DFT results

r2SCAN+rVV10 predicts that yttrium oxysulfate [C2/c] has a modulus of rigidity of 56 GPa and a Young's modulus of 147 GPa.

r²SCAN predicts that Sr₅NiPd₂Zn₂ [Cmcm] has a magnetic moment of 0.00 Bohr magnetons per atom.

HSE06 predicts that Tl₃NbO₄ [Pmn2₁] has a calculated E_gap of 2.76 eV.

r²SCAN predicts that LiBiMgMoO₆ [Pnma] has a self-trapping energy of the electron polaron of 0.83 eV, a separation between the self-trapped electron level and the bottom of the conduction band of 1.93 eV and an EST (electron localised on a metal or metalloid) of 0.83 eV.

r²SCAN gives LaNiO₃ [P-62c] an average volume per atom of 11.5 Å³/atom. Experimentally, LaNiO3 (R-3c) has a volume of 11.30 Å³/atom (diffraction).

r²SCAN gives Ti₂Pd₄Zn [I4/mmm] a crystal density of 9.28 g/cc, an E_compound − E_competing phases of 7 meV atom⁻¹, a cohesive energy of 4.52 eV/atom and a total DOS at the Fermi energy of 0.50 per eV per atom.

r2SCAN+rVV10 predicts that the (102) surface of Li3Ti5Ir3Pt2Sn5 [I-4m2] (remark: may be polar) has a surface energy γ of 2.03 J/m².

r²SCAN gives Ti₉Be₄C₉ [R-3m] a bulk modulus K of 241 GPa.

r²SCAN gives KBaBiWO₆ [R3] a magnetic moment of 0.00 Bohr magnetons per atom.

r²SCAN gives Ca(BF4)2 [I41/acd] an average volume per atom of 13.4 Å³/atom. In experiments on Ca(BF4)2 (Pbca), the volume is 12.56 Å³/atom (diffraction).

r²SCAN predicts that the (0001) Fe₂₁Ge₄BAs₃ surface [P-3m1] (slab: large) has a DFT-r2SCAN adsorption energy of atomic hydrogen of -0.88 eV, a DFT-r2SCAN adsorption energy of atomic sulfur of -1.95 eV and a difference in adsorption energies (H minus S) at the r²SCAN level of 1.07 eV.

HSE06 predicts that ZnBeTe₂ [Pna2₁] has a calculated smallest direct gap of 2.74 eV, a calculated band gap with SOC of 2.43 eV, a crystal density of 5.38 g/cc and an E_compound − E_competing phases of 14 meV atom⁻¹.

HSE06 gives CuAlF₆ [R-3] a calculated E_gap of 3.87 eV.

r²SCAN gives Mo₆HTe₈ [R-3] a crystal density of 7.18 g/cc, a cohesive energy of 3.92 eV/atom and a total DOS at the Fermi energy of 0.48 per eV per atom.

r²SCAN predicts that Na₂ScInSe₄ [P2/m] has a modulus of rigidity of 28 GPa and a Young's modulus of 69 GPa.

r2SCAN+rVV10 predicts that Zn₂SiSe₄ [I-4] has an average volume per atom of 22.8 Å³/atom.